Simulation summary

With r2SCAN, we obtain for monoclinic Y8MgS4 (C2/m, No. 12) a density of electronic states g(E) within roughly 0.4 eV on either side of the Fermi level of 0.725 states/eV per atom.
Calculations on Sr2MgIn3Al4 (P-4m2) with TM yield a density of electronic states g(E) within roughly 0.4 eV on either side of the Fermi level of 0.285 states/eV per atom.
Calculations on the (10-10) facet of hexagonal Zr7Hf2 (P-62m, No. 189) (7.5 Å thin film) with HSE06 yield a calculated energy gap of 0.00 eV.
Calculations on a neutral Np vacancy in NpGe3 (P4/mmm) (32-atom cell, Ge-rich) with r2SCAN (remark: doubtful: it includes the strain energy of another functional's geometry) yield a formation energy E_f of 1.49 eV.
With mBEEF, we obtain for neutral antisite S on the Te sublattice (site 4 of 6) in rhombohedral ordered CdS0.125Se0.125Te0.75 (R3m, No. 160) (48-site supercell, all Δμ = 0 relative to the elemental phases) (remark: doubtful: it includes the strain energy of another functional's geometry) a formation energy E_f of -0.32 eV.
Calculations on the (110) surface of ZrRhAs (F-43m) (10.7 Å film) with r2SCAN yield an EA of 3.75 eV.
Calculations on the (010) surface of TlCNS (Pbcm) (13.3 Å film) with TM (remark: doubtful: it includes the strain energy of another functional's geometry) yield a surface energy γ of 0.22 J m-2.
With M08-HX, we obtain for Rh incorporated on the Al sublattice in gahnite (zinc aluminate) (1 of 8 replaced) a calculated largest spacing between adjacent energy levels near the Fermi level of 8.078 eV and a calculated highest occupied to lowest unoccupied eigenvalue gap of 8.078 eV.
Calculations on neutral antisite Nb on the Zr sublattice in cubic IrMoNbZr (F-43m, No. 216) (32-atom supercell) with r2SCAN yield a density of electronic states g(E) within roughly 0.4 eV on either side of the Fermi level of 0.506 states/eV per atom.
Calculations on Ge incorporated on the Fe sublattice in L12-ordered PtFe3 (1 of 24 replaced) with vdW-DF2 (remark: doubtful: the cells may differ in a second way, such as a distortion that only some of them made, so their differences needn't come from the stated change) yield a density of electronic states g(E) within roughly 0.4 eV on either side of the Fermi level of 1.176 states/eV per atom, a spin polarization around the Fermi energy of -36.45 %, a total spin magnetic moment of the cell of 61.41 Bohr magnetons and a maximum atom-resolved spin moment of 2.589 Bohr magnetons.
Calculations on a (010) film of Co2Pt2NiAl (about 7 Å thick (on the ordered crystal's own axes), with Cu for the outermost Al) with PBEsol yield an average distance from each atom to its closest neighbor of 2.473 Å, a thickness t measured between outermost atomic centres of 5.467 Å and a nearest-neighbour distance from a substitution site to the rest of the slab of 2.539 Å.
Calculations on N substituting for C in V4AgGaC2 (P-6m2) (1 in 8) with LDA yield a density of electronic states g(E) within roughly 0.4 eV on either side of the Fermi level of 0.610 states/eV per atom.
With r2SCAN0, we obtain for the neutral O vacancy (next to 5 Cd and 1 Zn) in orthorhombic ordered Cd0.75Zn0.25O (Cmmm, No. 65) (32-atom supercell) a calculated largest spacing between adjacent energy levels near the Fermi level of 1.435 eV and a calculated highest occupied to lowest unoccupied eigenvalue gap of 1.435 eV. In experiments on undoped Cd0.75Zn0.25O (alloy, Fm-3m), the optical gap is 2.8 eV.
With r2SCAN+D3(BJ)-ATM, we obtain for In incorporated on the Ga sublattice (site 1 of 4) in rhombohedral ordered GaP0.25Sb0.75 (R3m, No. 160) (1 of 16 replaced) a density of electronic states g(E) within roughly 0.4 eV on either side of the Fermi level of 0.045 states/eV per atom.
Calculations on PtSi2 (Pnnm) with PBEsol yield a density of electronic states g(E) within roughly 0.2 eV on either side of the Fermi level of 0.326 states/eV per atom.
With r2SCAN, we obtain for the neutral O vacancy (next to 2 Ti) in orthorhombic IrTi2CaO8 (Cmmm, No. 65) (24-atom supercell) a density of electronic states g(E) within roughly 0.4 eV on either side of the Fermi level of 0.411 states/eV per atom.
Calculations on Ta incorporated on the Sc sublattice (next to 8 Co) in tetragonal Co3RuSc4 (P4/mmm, No. 123) (1 of 16 replaced) with r2SCAN yield a density of electronic states g(E) within roughly 0.4 eV on either side of the Fermi level of 0.520 states/eV per atom, a spin polarization around the Fermi energy of -2.42 % and a maximum atom-resolved spin moment of 1.079 Bohr magnetons.
With r2SCAN, we obtain for rhombohedral ordered AlAs0.5Sb0.5 (R-3m, No. 166) a density of electronic states g(E) within roughly 0.4 eV on either side of the Fermi level of 0.324 states/eV per atom.
Calculations on S incorporated on the O sublattice in rhombohedral WK3O3F3 (R3, No. 146) (1 of 9 replaced) with HSE06 yield a calculated largest spacing between adjacent energy levels near the Fermi level of 4.244 eV and a calculated highest occupied to lowest unoccupied eigenvalue gap of 4.244 eV. Measurements on undoped WK3O3F3 (phase not stated) find a band gap of 4.3 eV (single crystal, inter-band transition energy).
With LDA, we obtain for WVS2Se2 (P3m1) a density of electronic states g(E) within roughly 0.4 eV on either side of the Fermi level of 0.348 states/eV per atom, a spin polarization around the Fermi energy of -12.08 % and a maximum atom-resolved spin moment of 0.728 Bohr magnetons.
Calculations on the (100) facet of tetragonal FeMnYSi2 (I-4m2, No. 119) (5.8 Å thin film) with r2SCAN yield a density of electronic states g(E) within roughly 0.2 eV on either side of the Fermi level of 0.576 states/eV per atom, a spin polarization around the Fermi energy of 8.36 % and a maximum atom-resolved spin moment of 3.380 Bohr magnetons.
Calculations on the (0001) facet of rhombohedral Mo4V (R-3m, No. 166) (17.9 Å thin film) with PBEsol yield a workfunction of 4.00 eV.
Calculations on tetragonal In3Y4Mg (I4/mmm, No. 139) with PET-MAD-S 1.6 (machine-learned potential) (remark: without LO-TO splitting) yield an ω_max(Γ) of 216 cm-1.
Calculations on Re substituting for Ti in B11 TiAu (P4/nmm) (1 in 16) with HSE06 yield a density of electronic states g(E) within roughly 0.4 eV on either side of the Fermi level of 0.384 states/eV per atom.